{"formula": "Li2Fe3VO8", "sg": "P63mc", "xc": "DFT-PBEsol", "remark": "doubtful", "average DOS within approximately ±0.4 eV of the Fermi level [states/eV per atom]": 0.598, "spin polarisation near the Fermi level [%]": -82.23, "maximum site-projected spin moment [μ_B]": 1.129}
{"formula": "Ru2CoCuAl2", "sg": "Cmmm", "case": "(100) surface, 6.2 Å film", "xc": "DFT (r2SCAN)", "remark": "doubtful", "work function Φ [eV]": 4.69}
{"formula": "reidite (zirconium orthosilicate)", "case": "(001) face, film 8.0 angstroms in thickness", "xc": "DFT-PBE", "electron affinity χ [eV]": 3.34}
{"formula": "beta-Ge3N4", "sg": "P63/m", "case": "(0001) surface, 6.2 Å film", "xc": "hybrid DFT (HSE06)", "theoretical minimum direct band gap [eV]": 2.163}
{"formula": "copper zinc tin sulfide", "sg": "I-4, tetragonal", "case": "neutral Cu vacancy (site 2 of 2), 32-atom cell, μ_i = μ_i(pure element)", "xc": "AM05", "remark": "doubtful: it includes the strain energy of another functional's geometry", "ΔE_f [eV]": 0.83}
{"formula": "Ga4Sc2AlInO12", "sg": "P1", "xc": "SevenNet-0 (machine-learned potential)", "Hill-averaged shear modulus G_H [GPa]": 49.30, "Young's modulus E in the Hill approximation [GPa]": 132.5, "max. Γ phonon freq. (computed cell) [cm⁻¹]": 728.0, "mixing energy relative to Ga2ScAlO6 and Ga2ScInO6 in the P1 structure [meV per atom]": -18.66}
{"formula": "calcium chloride", "sg": "R-3m, rhombohedral", "case": "isolated sheet, 3-layer", "xc": "HSE06@PBE", "ionization energy [eV]": 8.92}
{"formula": "RbZnCl3", "sg": "P63/mmc, hexagonal", "xc": "MACE-MPA-0+D3(BJ) (machine-learned potential)", "C44 [GPa]": 1.75, "max. Γ phonon freq. (computed cell) [cm⁻¹]": 268.8, "Poisson's ratio from the Hill-averaged bulk and shear moduli": 0.361}
{"formula": "BaHfCCl", "sg": "R3m, rhombohedral", "case": "Sr at the Ba position, 14.3% Sr doping", "xc": "DFT-PBE", "unit-cell edge length a [Å]": 3.573, "cell parameter along the c axis [Å]": 22.55, "average distance from the dopant site to its 3 nearest neighbors [Å]": 2.772, "volume change per atom [%]": -0.784}
{"formula": "WMoSeTe3", "sg": "Pm", "xc": "rev-vdW-DF2", "mean nearest-neighbour (NN) distance of selenium for a coordination number of 3 [Å]": 2.559}
{"formula": "IrRh5", "case": "(100) film, about 13 Å thick ({111} on the underlying cubic axes), with Cu for the outermost Rh", "xc": "DFT-PBE", "remark": "doubtful", "average DOS within approximately ±0.2 eV of the Fermi level [states/eV per atom]": 1.231}
{"formula": "rock-salt yttrium antimonide(001) surface", "case": "film 15.3 angstroms in thickness", "xc": "PET-OMat-S (machine-learned potential)", "surface formation energy [J/m^2]": 0.52}
{"formula": "Na2La2Sb2O", "sg": "Imm2, orthorhombic", "xc": "DFT-PBE", "theoretical energy band gap [eV]": 0.00}
{"formula": "Al3In2GaSe6", "case": "isolated sheet", "xc": "PET-MAD-S 1.6 (machine-learned potential)", "mixing enthalpy ΔH_mix with respect to In5GaSe6 and Al5GaSe6 in the same 2D structure [meV per atom]": -7.773}
{"formula": "Ge4S2SeTe", "sg": "Pm", "case": "neutral Se vacancy, 32-atom cell, from the pure elements", "xc": "MACE-MPA-0 (machine-learned potential)", "remark": "doubtful: it includes the strain energy of another functional's geometry", "ΔE_f [eV]": 1.99}
{"formula": "B1 lead sulphide(001) surface", "case": "film 5.9 angstroms in thickness", "xc": "PET-OMat-S (machine-learned potential)", "surface formation energy [J/m^2]": 0.09}
{"formula": "W2Mo(110) surface", "sg": "Cmme, orthorhombic", "case": "film 3.8 angstroms in thickness", "xc": "DFT-PBE", "average DOS within approximately ±0.2 eV of the Fermi level [states/eV per atom]": 1.051}
{"formula": "SiGeO4", "sg": "Cmmm", "case": "(100) surface, 12.3 Å film", "xc": "DFT-PBE", "surface formation energy [J/m^2]": 0.99}
{"formula": "cobalt monoboride", "sg": "Pnma, orthorhombic", "xc": "DFT-PBE", "remark": "doubtful: it includes the strain energy of another functional's geometry", "formation energy [eV per atom]": -0.40}
{"formula": "orthorhombic germanium monosulfide", "sg": "Pnma, orthorhombic", "case": "isolated sheet, layer number N = 1", "xc": "PBE0@PBE", "theoretical energy band gap [eV]": 2.98, "measured": "GeS (Pnma): band gap 1.6 eV (nanostructure, 60 layers, absorption edge)"}
{"formula": "Au5CuSn6", "sg": "P-3m1, trigonal", "case": "Pd at the Au position (site 2 of 3), 20% Pd doping", "xc": "DFT-PBE", "unit-cell edge length a [Å]": 4.312, "cell parameter along the c axis [Å]": 16.69, "average distance from the dopant site to its 8 nearest neighbors [Å]": 2.803, "volume change per atom [%]": -2.550}
{"formula": "TiVO4(100) surface", "sg": "Cmmm, orthorhombic", "case": "film 6.4 angstroms in thickness", "xc": "DFT-PBEsol", "average nearest-neighbour interatomic distance [Å]": 1.820, "film thickness t from the outermost nuclear positions [Å]": 6.055, "shortest interatomic distance [Å]": 1.728}
{"formula": "ordered Cd0.5Zn0.5O", "case": "thin (11-20)-oriented layer, about 8 Å thick, orientation given in the ordered crystal's axes, with magnesium in place of the outermost cadmium", "xc": "HSE06@PBE", "theoretical minimum direct band gap [eV]": 2.662}
{"formula": "AlBN2(010) surface", "sg": "Pmc21, orthorhombic", "case": "film 15.0 angstroms in thickness", "xc": "PW91", "theoretical minimum direct band gap [eV]": 2.134}